DFT results

compound	symmetry	case	functional	remark	result	measured
TiTaSi2	R-3m	+2% (0001) biaxial strain	DFT-PBE	-	strain component in the direction normal to (0001) -3.208 %	-
ordered AlP0.5As0.5	R3m	under 3 GPa	DFT-PBEsol	-	mean atomic volume 20.9 Å³ per atom	-
KF	Fm-3m	-	DFT (LDA)	-	ρ 2.807 g/cm³; nearest-neighbor distance averaged over all atoms 2.581 Å; unit-cell edge length a 5.161 Å; average distance from the K site to its 6 nearest neighbors 2.581 Å	density = 2.48 g/cm³ (cubic, 298 K), a = 5.35 Å (experimental value quoted from Bührer)
TiVO4	I-4m2	+2.25% biaxial strain in the (110) plane, other dimensions held	DFT-PBE	-	net magnetic moment μ 0.17 μB per atom	-
GaAlO3	R3c	-	DFT-PBEsol	-	mean atomic volume 9.1 Å³ per atom	-
WCoGe	P-62m	FM	DFT-r2SCAN	-	net magnetic moment μ 0.52 μB per atom	-
Y4Fe9Si5	R3m	-	DFT-PBE	-	net magnetic moment μ 0.21 μB per atom	-
TiSn2Se6	C2/m	uniaxial strain ε = -0.5% along [010]	PBE+D3(BJ)	-	near-Fermi-level density of states (DOS, window half-width ≈ 0.2 eV) 0.302 states/eV per atom; energy relative to the unstrained structure 0.201 meV/atom; tension-positive uniaxial stress -0.376 GPa	-
TiTaSiGe	Pmmm	+1% biaxial strain in the (001) plane	DFT-PBEsol	-	mean atomic volume 15.6 Å³ per atom	-
CoPd	Pm-3m	-	DFT-PBEsol	-	near-Fermi-level density of states (DOS, window half-width ≈ 0.2 eV) 1.693 states/eV per atom; average electron speed at the Fermi level 2.369 10⁵ m/s; spin polarization P close to the Fermi level -88.28 %; max. atomic spin moment ms 2.017 μB	CoPd (alloy, Fm-3m): ordered moment = 2 μB (for Co, neutron diffuse scattering)
La4Ni13C4	Cmmm	-	DFT-PBE	-	mean atomic volume 13.8 Å³ per atom	-
MoV3Se8	C2/m	biaxially strained by -2.4% in the (001) plane, cell otherwise fixed	DFT (LDA)	-	net magnetic moment μ 0.18 μB per atom	-
Ta2S5	C2/m	under 2 GPa	rev-vdW-DF2	-	mean atomic volume 24.5 Å³ per atom	-
Ba2YCu3O8	P4/mmm	-2% (001) biaxial strain	DFT-PBE	-	calculated bandgap 0.00 eV	-
RbSn2PCl6	P4/mmm	-	DFT-PBEsol	-	ΔEf -0.63 eV atom⁻¹	-
zinc blende HgSe	-	-2.4% (111) biaxial strain	DFT-r2SCAN	-	unit-cell edge length a 6.133 Å; ρ 8.060 g/cm³; nearest-neighbor distance averaged over all atoms 2.650 Å; d_min(Hg–first shell) 2.650 Å; longest Hg bond length in the first coordination shell 2.660 Å; strain component in the direction normal to (111) 2.292 %	unstrained HgSe (F-43m): a = 6.08 Å; unstrained HgSe (zinc blende, F-43m): density = 8.11 g/cm³
Cd2ZnS2Se	Imm2	uniaxial strain ε = +3% along [100]	HSE06@PBE	-	calculated bandgap 2.02 eV	-
ZnSiO3	R3m	-	PBE+D3(BJ)	-	unit-cell edge length a 2.917 Å; unit cell dimension c 21.50 Å; ρ 4.447 g/cm³; nearest-neighbor distance averaged over all atoms 1.856 Å	ZnSiO3 (ilmenite, R-3): density = 5.253 g/cm³ (X-ray density, powder X-ray diffraction)
SnSSe	P3m1	-0.8% (0001) biaxial strain	SevenNet-0+D3(BJ) (machine-learned potential)	-	mean atomic volume 23.4 Å³ per atom	-
ordered SrZr0.5Ti0.5O3	Pmm2	-	GLLB-SC	doubtful	orientationally averaged effective hole mass (harmonic average) 1.801 m_0	-
NbTaSi2	P4/mmm	-	DFT (LDA)	-	near-Fermi-level density of states (DOS, window half-width ≈ 0.2 eV) 0.624 states/eV per atom; average electron speed at the Fermi level 5.518 10⁵ m/s; VRH shear modulus G 68.91 GPa; VRH-averaged elastic modulus E 182.4 GPa; C11 264.1 GPa; C12 205.7 GPa	-
NaHZnP2O7	P-1	uniaxial strain ε = -3% along [100]	SevenNet-l3i5 (machine-learned potential)	-	mean atomic volume 11.3 Å³ per atom	unstrained NaHZnP2O7 (P-1): volume = 10.75 Å³/atom (diffraction)
ilmenite LiNbO3	-	-	DFT-PBEsol	-	calculated smallest direct gap 3.905 eV	LiNbO3 (R3c): smallest direct gap = 4.12 eV (optical absorption)
ordered Sn0.2Si0.8	R-3m	-	GFN1-xTB (tight binding)	-	mean atomic volume 23.7 Å³ per atom	-
LiScCoH5	P4/nmm	-1.5% (001) biaxial strain	DFT-HSE06	doubtful: the step to a band edge, which was taken from another method's bands, may not hold here	calculated bandgap 1.36 eV	-
Na2ZnVF7	Imma	-	PBE+U	-	unit-cell edge length a 7.374 Å; unit cell dimension b 10.57 Å; unit cell dimension c 7.625 Å	-
ordered Cd0.5Zn0.5WO4	P2	biaxially strained by +1.6% in the (100) plane, cell otherwise fixed	DFT-PBEsol	-	energy relative to the unstrained structure 5.177 meV/atom; ⟨σ∥⟩ (tension positive) 4.587 GPa	-
TaNb2CN2	Immm	+1.5% (001) biaxial strain	MACE-MPA-0 (machine-learned potential)	-	energy relative to the unstrained structure 5.447 meV/atom; ⟨σ∥⟩ (tension positive) 5.217 GPa	-
ordered KCl0.5Br0.5	P4/mmm	-	DFT-PBE	-	calculated bandgap 4.04 eV	-
CuY3S3TeSe	P-6	-	DFT-PBEsol	-	CBM effective mass 0.96 m_0	-
zinc blende GaN	-	-	GW (G0W0@PBE)	-	calculated bandgap 2.92 eV	band gap = 3.23 eV (cubic, 300 K)
ZrTiO4	P-4m2	at 2 GPa	DFT-PBEsol	doubtful	orientationally averaged effective hole mass (harmonic average) 1.566 m_0	-